According to DFT (r2SCAN), LiY4AlSi2 (Pmm2) has a bulk modulus of 65 GPa. At the r²SCAN+rVV10 level, Na2Pt2In (P-3m1) shows a bulk modulus of 62 GPa. In experiments on Bi2O3 (alpha, monoclinic, P21/c), the bulk modulus is 85.4 GPa (powder, 300 K, high-pressure synchrotron XRD). According to DFT (r2SCAN), Bi2O3 (Pbcn) has a bulk modulus of 32 GPa. At the DFT (r2SCAN) level, KBiTeO6 (P312) shows a bulk modulus of 50 GPa. At the r²SCAN+U level, WSi2O6 (C2/c) shows a bulk modulus of 115 GPa. At the DFT (r2SCAN) level, SrRh2O4 (Pnma) shows a bulk modulus of 191 GPa. At the DFT (r2SCAN) level, Sr4Bi6O19 (I23) shows a bulk modulus of 54 GPa. According to DFT (r2SCAN), ZrTi2C3 (P-3m1) has a bulk modulus of 247 GPa. According to DFT (r2SCAN), CsLa2Ni4As4O2 (I4/mmm) has a bulk modulus of 62 GPa. According to DFT (r2SCAN), Rh7PdZn6Te (P3m1) has a bulk modulus of 182 GPa. At the DFT (r2SCAN) level, beta-Sr2SiO4 (P21/c) shows a bulk modulus of 92 GPa. At the r²SCAN+rVV10 level, V6MoSe11S3 (R3) shows a bulk modulus of 41 GPa. According to DFT (r2SCAN), Ti7C6N (C2/m) has a bulk modulus of 269 GPa. According to DFT (r2SCAN), Fe2Au (I41/amd) has a bulk modulus of 156 GPa. At the r²SCAN+rVV10 level, KSr2YPtZn3 (Cm) shows a bulk modulus of 21 GPa. According to r²SCAN+U, Sr7GdMn8Se8O48 (P1) has a bulk modulus of 122 GPa. According to r²SCAN+U, CuMg4O5 (Pnnm) has a bulk modulus of 160 GPa. According to r²SCAN+U, TlCa5Co2(SeO3)8 (C2) has a bulk modulus of 51 GPa. According to DFT (r2SCAN), Er2Mg11Si (P4/nmm) has a bulk modulus of 46 GPa. According to DFT-PBEsol, Hf2Fe3Si (P63/mmc) has a bulk modulus of 198 GPa. As measured, RbVO3 (Pbcm) has a bulk modulus of 42.9 GPa (single crystal, linear P-V fit, diamond-anvil single-crystal XRD). According to DFT (r2SCAN), RbVO3 (Pbcm) has a bulk modulus of 29 GPa. According to r²SCAN+rVV10, Y5Ge4Se14 (P1) has a bulk modulus of 48 GPa. According to DFT (r2SCAN), LaScPd (Amm2) has a bulk modulus of 62 GPa. According to DFT (r2SCAN), Sr2HgGa (Fm-3m) has a bulk modulus of 34 GPa. At the DFT (r2SCAN) level, Fe2Al5 (P63/mmc) shows a bulk modulus of 119 GPa. At the DFT (r2SCAN) level, TiWMo6Co8Si8 (Pm) shows a bulk modulus of 274 GPa. According to DFT (r2SCAN), SrRu2Sb2 (I4/mmm) has a bulk modulus of 87 GPa. At the DFT (r2SCAN) level, Sr2Nb2O5N (P4/nbm) shows a bulk modulus of 183 GPa. According to DFT (r2SCAN), Hf9Si8N16 (P-31m) has a bulk modulus of 172 GPa. At the DFT (r2SCAN) level, ScMg17Ge9 (I-4m2) shows a bulk modulus of 56 GPa. At the DFT (r2SCAN) level, Na4Zn3Se5 (Pnma) shows a bulk modulus of 38 GPa. According to r²SCAN+rVV10, HgZnBe2Te4 (I-4) has a bulk modulus of 54 GPa.